Simulation summary

Calculations on FeIrPtGa in F-43m with HSE12s (remark: doubtful) yield a V/N of 14.2 Å³/atom.
Calculations on ordered Ga1.5Al1.5P2N in P3m1, #156 ((11-20) in-plane biaxial strain of -1.2%) with DFT (PBEsol) yield a V/N of 16.6 Å³/atom.
Calculations on GeO3Si in Pm-3m, #221 with hybrid DFT (HSE06) yield a V/N of 9.1 Å³/atom.
With DFT (r2SCAN), we obtain for Ga4SbAs3 in Cm (+3% uniaxial strain along [001]) a V/N of 24.7 Å³/atom.
Calculations on ordered Mg0.25Hg0.25Zn0.5Se0.5S0.5 in Cm, #8 with DFT (PBEsol) yield a V/N of 23.1 Å³/atom.
Calculations on F7PPb in P-1, #2 with r2SCAN+rVV10 yield a V/N of 12.1 Å³/atom.
With hybrid DFT (HSE06), we obtain for Au2U in P6/mmm, #191 (remark: not the ground state; doubtful: it relaxed to a cell whose proportions differ from the given one's by over 8%) a V/N of 21.2 Å³/atom. Measurements on it find a volume of 20.31 Å³/atom (diffraction).
Calculations on TaCoNi in Cmcm with BEEF-vdW yield a V/N of 13.2 Å³/atom.
With rVV10, we obtain for Hf2Sn2S7Se in P3m1 a V/N of 23.6 Å³/atom.
Calculations on InScTe3 in Cmc2_1, #36 (uniaxially strained by -3% along [100]) with rev-vdW-DF2 yield a V/N of 32.3 Å³/atom.
Calculations on AuO5PZr in C2/c, #15 with DFT (r2SCAN) yield a V/N of 13.9 Å³/atom.
Calculations on BaS2Y2 in I4/mmm, #139 with DFT (r2SCAN) yield a V/N of 29.2 Å³/atom.
With r2SCAN+rVV10, we obtain for ordered Cd0.125Hg0.375Zn0.5S in P3m1, #156 a V/N of 22.2 Å³/atom.
Calculations on titanium nitride bromide in R-3m, #166 with DFT-LDA yield a V/N of 15.4 Å³/atom. Experiment gives TiNBr (Pmmn) a volume of 18.26 Å³/atom (diffraction).
Calculations on Ba2Mg4PdPt in Pm with DFT (r2SCAN) yield a V/N of 27.1 Å³/atom.
With MACE-MPA-0 (machine-learned potential), we obtain for Te5Tl2 in C2/m, #12 a V/N of 36.4 Å³/atom.
Calculations on AsBaP2 in P-1, #2 with DFT (r2SCAN) yield a V/N of 26.0 Å³/atom.
Calculations on GePdTi in Pnma, #62 ((100) in-plane biaxial strain of -1.5%) with DFT-LDA yield a V/N of 14.6 Å³/atom. As measured, unstrained GePdTi (P-62m) has a volume of 15.52 Å³/atom (293 K, diffraction).
Calculations on Al5Co2PtRh2 in C2/m, #12 with DFT (PBEsol) yield a V/N of 12.7 Å³/atom.
Calculations on Co5Al4Ge in P4/mmm with MS-B86bl yield a V/N of 11.5 Å³/atom.
Calculations on elemental nitrogen in P4_2/mnm, #136 (at 1 gigapascals) with HSE06+D3 (remark: doubtful: two programs disagree under rVV10) yield a V/N of 18.1 Å³/atom.
With PET-OMAD-S (machine-learned potential), we obtain for ordered Mg0.4Zn0.4Cd0.2Se0.8Te0.2 in Cm, #8 (ordered Cm structure with 47% unlike-atom pairs) a V/N of 26.2 Å³/atom.
Calculations on BeCd4S5 in R3m, #160 with DFT (r2SCAN) yield a V/N of 23.3 Å³/atom.
With DFT (r2SCAN), we obtain for AlGe2Ni7 in I4/mmm, #139 ((001) in-plane biaxial strain of +0.75%) a V/N of 12.3 Å³/atom.